Computed values

PBE predicts that Pb$_2$SnTiO$_6$ (Pmm2) has a static dielectric constant of 44.9. Experimentally, Pb2SnTiO6 (alloy, P4mm) has a static permittivity of 941 (298 K, capacitance bridge).